Computed values

[r²SCAN+rVV10] Ca4Mn2As2Se3 (space group P-3m1): net magnetic moment μ = 0.00 μ_B/atom
[mBJ] Rb2Lu2TeS3 (space group R3m): calculated difference between the lowest direct gap and the fundamental band gap in mBJ = 0.92 eV
[DFT-r2SCAN] Pd2PtCu (space group Imma): heat of formation = -0.08 eV atom⁻¹
[DFT-r2SCAN] LiAuF4 (space group C2/m): heat of formation = -1.89 eV atom⁻¹
[DFT-r2SCAN] Rh3Ge (space group Pm-3m): mass density = 11.44 g/cm^3, energy relative to competing phases = 148 meV atom⁻¹, cohesive energy of the solid = 5.25 eV atom⁻¹, density of states at the Fermi energy = 1.18 per eV per atom
[DFT-r2SCAN] Ni3O2(OH)4 (space group C2/m): net magnetic moment μ = 0.00 μ_B/atom
[a fit to the RPA's screening (on r²SCAN's bands)] potassium hexafluorobromate (space group F-43m): range-separation parameter = 1.29 Å⁻¹
[DFT-PBE] orthorhombic dichromium boride: calculated bandgap energy = 0.00 eV [measured: band gap = 0 eV (a metal, no gap)]
[PBEsol+DMFT at 600 K with a fixed double counting, paramagnetic] NaV3C2O2 (space group P63/mmc), double counting: fixed, kelvin: 600: DMFT gap in the paramagnetic phase = 0.0 eV, DMFT mass renormalization = 1.4, DMFT Sommerfeld coefficient Cel/T per formula unit = 16.1 mJ/(mol K²), maximum single-axis long-lived local moment of the paramagnetic phase from DMFT = 0.4 μB, largest instantaneous local magnetic moment along one axis from DMFT = 1.76 μB
[r²SCAN+U] FeInF6 (space group Imma): heat of formation = -2.70 eV atom⁻¹
[DFT-r2SCAN] HgPt3O4 (space group Cmmm): average volume per atom = 13.9 Å³/atom
[r²SCAN+rVV10] NaPd2AlO6 (space group C2/m): energy relative to competing phases = -7 meV atom⁻¹
[diffusion Monte Carlo on cohesion (with LDA's fixed nodes, against r²SCAN+rVV10)] KBrF (space group I4/mmm): DMC correction to the cohesive energy = -0.07 eV atom⁻¹
[DFT-r2SCAN] NbRh3B (space group Pm-3m), (100) surface: work function Φ = 3.85 eV
[DFT-r2SCAN] CaGdI5 (space group P1): heat of formation = -1.59 eV atom⁻¹
[DFT-PBE] MnCoSn (space group P63/mmc): average volume per atom = 14.8 Å³/atom
[DFT-PBE] CaPtSi (space group P63/mmc): heat of formation = -0.93 eV atom⁻¹
[DFT-HSE06] NaTlTe2 (space group I4/mcm): calculated direct band gap = 0.41 eV
[r²SCAN+rVV10] ZnGaSbTe (space group P3m1): net magnetic moment μ = 0.00 μ_B/atom
[DFT-PBE] potassium zinc fluoride fluoroperovskite: average volume per atom = 14.1 Å³/atom [measured: volume = 13.29 Å³/atom (diffraction)]
[r²SCAN+rVV10] NaMn2SbTe (space group P3m1): average volume per atom = 26.4 Å³/atom
[r²SCAN+U] Fe4O(BO3)3 (space group P1): heat of formation = -2.06 eV atom⁻¹
[DFT-PBE] D024 HfPt3, no spin: average volume per atom = 16.4 Å³/atom [measured: HfPt3 (P63/mmc): volume = 15.83 Å³/atom (diffraction)]
[r²SCAN+U] FeTaV2O8 (space group Imm2) (remark: the magnetic order is undecided): maximum local magnetic moment = 3.98 μB, μ_0M_s = 0.28 T, ferromagnetic stabilization energy relative to the lowest competing magnetic order = -22 meV per magnetic atom
[r²SCAN+U] LiMnSi2O6 (space group P21/c): heat of formation = -2.74 eV atom⁻¹
[DFT-PBE] CrPSe (space group P213): heat of formation = -0.34 eV atom⁻¹
[DFT-HSE06] RbLiHfF6 (space group F-43m): calculated direct band gap = 9.93 eV
[DFT-PBE] Sc2Zr3Os4Cl2 (space group P-4m2): average volume per atom = 20.3 Å³/atom
[r²SCAN+rVV10] CsBiP2S6 (space group P21): net magnetic moment μ = 0.00 μ_B/atom
[DFT-PBE] CsRbGa2S4 (space group C2): net magnetic moment μ = 0.00 μ_B/atom
[a learned potential, on a structure that the potential relaxed and DFT didn't] CaBe2B2O6 (space group C2): MLIP-relaxed volume (no DFT relaxation) = 8.40 Å³/atom, energy of formation ΔEf from a machine-learned interatomic potential at the geometry optimized with that potential rather than DFT = -2.969 eV atom⁻¹, MLIP energy above competing phases (MLIP-relaxed structure, no DFT relaxation) = 129 meV atom⁻¹
[G₀W₀@r²SCAN] monticellite (CaMgSiO4) (space group Pnma): calculated difference between the direct and fundamental G0W0 band gaps without excitonic effects = 0.00 eV